WC gives Al<sub>4</sub>AgMg (C2/m) a density of states within about 0.2 eV of the Fermi level of 0.370 states/eV per atom.

LDA gives Mg<sub>2</sub>Cd<sub>2</sub>S<sub>3</sub>Se (R3m) a mean electron effective mass of 0.17 m_e.

r2SCAN gives Nb4MoCN4 (P3m1) a density of 8.222 g/cm³, a mean distance to the nearest neighbour of 2.202 Å, a lattice constant a of 2.954 Å, a lattice constant c of 14.31 Å and a mean distance from the Mo site to its 6 nearest neighbours of 2.180 Å.

HSE06 predicts that B<sub>3</sub>P<sub>2</sub>N (Cmcm) (remark: doubtful: the cells may differ in a second way, such as a distortion that only some of them made, so their differences needn't come from the stated change) has a calculated band gap of 0.38 eV.

PBEsol predicts that α-GeTe (R3m) (at 0.5 GPa) has a volume of 25.9 Å³/atom. Experimentally, GeTe (Fm-3m) at ambient pressure has a volume of 27.16 Å³/atom (diffraction).

r2SCAN predicts that InLiNa<sub>2</sub>I<sub>4</sub> (I4/mmm) has a formation energy of -1.30 eV/atom.

HSE06 predicts that LiO (dilithium peroxide) (P-62m) (at 3 GPa) has a calculated band gap of 4.04 eV. When LiO (P63/mmc) at ambient pressure is measured, the optical gap is 3.0 eV (powder, 295 K, UV/Vis diffuse reflectance).

r2SCAN predicts that Sn<sub>2</sub>LiAgBr<sub>6</sub> (R3) (cell parameters taken from NaLiSn<sub>2</sub>Br<sub>6</sub>) has a mean distance to the nearest neighbour of 2.741 Å and a mean distance from the Ag site to its 6 nearest neighbours of 2.902 Å.